Calculated properties

C15 YIr2 (Fd-3m) was studied in RPBE, where its ΔHf equals -0.80 eV/atom. As measured, it has a formation enthalpy of -178 kJ/mol, or -0.616 eV per atom (give or take 0.029, by direct-synthesis calorimetry). tetragonal Cr5Si3 (I4/mcm) was studied in RPBE, where its Cr spin moment equals 0.24 Bohr magnetons and its Si spin moment equals 0.00 Bohr magnetons. Within AM05, CrB-type BNi is found to have an a of 2.873 Å, a b of 7.315 Å and a cell length c of 2.971 Å. Experimentally, it has a = 2.925, b = 7.396, c = 2.966 Å (diffraction, on the paper's own axes). Within rVV10, fcc Ni is found to have a Ni spin moment of 0.66 Bohr magnetons. Experimentally, Ni (Fm-3m) has an ordered moment of 0.62 μB (for Ni, neutron scattering). Within G0W0 and the Bethe-Salpeter equation, for the lowest exciton, which may be dark or indirect, orthorhombic perovskite InLaO3 (geometry optimized with r2SCAN) is found to have a calculated optical bandgap (Eg^opt) of 4.44 eV. rocksalt CHf (Fm-3m) was studied in LDA, where its average volume per atom equals 11.9 Å3/atom. triclinic InP2Se6Tl (P-1) was studied in PBE (remark: it relaxed far from the starting structure), where its average volume per atom equals 31.1 Å3/atom. In the lab, it shows a volume of 26.06 Å³/atom (175 K, diffraction). Within BEEF-vdW, rhombohedral AgBiP2Se6 (R-3) is found to have a ΔHf of -0.19 eV/atom. Within vdW-DF3-opt2, rocksalt EuTe is found to have a Eu spin moment of 6.82 Bohr magnetons. When EuTe (Fm-3m) is measured, the ordered moment is 6.94 μB (NaCl type, for Eu, extrapolated to 0 K). Gd(NO3)(OH)2 (P21) was studied in HSE06, where its calculated minimum direct band gap equals 5.80 eV. Within r2SCANh, rocksalt CaTe is found to have a second-order elastic constant C33 of 90.8 GPa, a second-order elastic constant C44 of 21.1 GPa and a second-order elastic constant C66 of 21.1 GPa. monoclinic NdO4P (P21/c) was studied in optB86b-vdW, where its average volume per atom equals 12.3 Å3/atom. Experimentally, it has a volume of 12.14 Å³/atom (diffraction).